First-principles data

Compound; Space group; Case; Theory; Result; expt.
tetragonal sodium hexafluorophosphate; I4/m, no. 87; -; r²SCAN; theoretical energy band gap 8.44 eV; -
trigonal Pb1 Th1; P312, no. 149; -; the learned potential PET-MAD, at its own relaxed structure and not DFT's; "MLIP-relaxed volume 30.46 Å3/atom; formation energy ΔEf with structures relaxed and evaluated by a machine-learned interatomic potential -0.510 eV per atom; MLIP energy above competing phases (MLIP-relaxed structures) 10 meV atom⁻¹"; Pb1 Th1 (I41/amd): volume = 29.15 Å³/atom (diffraction)
hexagonal Cs1 I3 Nb1; P-6m2, no. 187; -; r2SCAN+rVV10; "maximum local magnetic moment 1.74 μ_B; μ_0M_s 0.00 T; lowest energy among non-FM spin configurations, referenced to FM -229 meV per magnetic atom"; -
AuVO4; C2/c; -; r²SCAN; cell volume per atom 12.5 Å3/atom; -
orthorhombic Br1 Cl5 Hf2; Amm2, no. 38; nonmagnetic calculation; r2SCAN+rVV10; formation enthalpy -1.93 eV per atom; -
half-Heusler LiCaP; -; -; r²SCAN; cell volume per atom 22.8 Å3/atom; -
double perovskite Ca2FeOsO6; P2_1/c, no. 14; -; r²SCAN; net magnetic moment μ 0.20 μB per atom; -
tetragonal Cr1 P1 Sc1; P4/nmm, no. 129; -; r²SCAN; net magnetic moment μ 0.00 μB per atom; -
GdYb2SnN; P4/mmm; -; r²SCAN; "maximum local magnetic moment 6.97 μ_B; μ_0M_s 0.00 T; absolute DOS spin polarization at EF 0.0 %; lowest energy among non-FM spin configurations, referenced to FM -5 meV per magnetic atom"; -
Li2SnSe3; Cc; -; HSE06; theoretical energy band gap 2.36 eV; -
tetragonal Cr1 P1 V1; P4/nmm, no. 129; nonmagnetic calculation; PBE; "crystallographic density Dx 6.05 g/cm^3; atomization energy per atom 4.82 eV per atom; DOS at EF 1.37 per eV per atom"; -
orthorhombic Al1 Lu1 Si1; Cmcm, no. 63; -; PBE; "crystallographic density Dx 6.85 g/cm^3; decomposition energy ΔEd (compound minus competing phases) -4 meV atom⁻¹; atomization energy per atom 4.64 eV per atom; DOS at EF 0.29 per eV per atom"; -